Computed values

rocksalt NaF (Fm-3m) was studied in PBE+D3(BJ), where its theoretical smallest direct gap equals 6.248 eV. In experiments on NaF (Fm-3m), the band gap is 11.6 eV (NaCl structure). cubic AlB3N4 (P-43m) was studied in DFT-HSE06, where its theoretical band gap equals 4.9 eV. rock-salt ZrC (Fm-3m) (+2.25% shear strain between [110] and [001]) was studied in DFT-r2SCAN, where its density of states within about 0.2 eV of the Fermi level equals 0.133 states/eV per atom, its Drude plasma energy (mean over directions) equals 3.278 eV, its resistivity times mean free path, ρλ (mean over directions) equals 31.56 10⁻¹⁶ Ω m², its energy relative to the unstrained cell equals 3.413 meV/atom and its shear stress equals 3.720 GPa. bcc Cr (at 6 GPa) was studied in PET-OMAD-S (machine-learned potential), where its volume equals 11 Å³ per atom. Experimentally, Cr (Im-3m) at ambient pressure has a volume of 11.99 Å³/atom (diffraction). TiSiC2 (P-4m2) (-3% biaxial strain in the (110) plane) was studied in DFT-HSE06 (remark: doubtful: the step to a band edge, which was taken from another method's bands, may not hold here), where its theoretical smallest direct gap equals 0.954 eV. Within DFT-PBEsol, Li2CAs2 (I4/mmm) (remark: without LO-TO splitting) is found to have a highest zone-center phonon of 1041 cm⁻¹. half-Heusler HfNiSn was studied in PET-OMAD-S (machine-learned potential), where its mean lattice thermal conductivity at 300 K equals 14.68 W/(m K) and its mean lattice thermal conductivity at 300 K with a single isotope of each element equals 15.02 W/(m K). Experiment gives HfNiSn (F-43m) a thermal conductivity of 6.7 W/(m K) (300 K). Within DFT-r2SCAN, α-KHF2 (I4/mcm) is found to have a formation energy of -2.4 eV per atom. Measurements on it find a formation enthalpy of -927.8 kJ/mol (298.15 K, evaluated thermochemical table).